C5H6N2O4 (C2/c): theory against experiment

Volume. Measurements give 9.96 Å³/atom (diffraction). Calculations give 9.08 Å³/atom with r2SCAN+rVV10.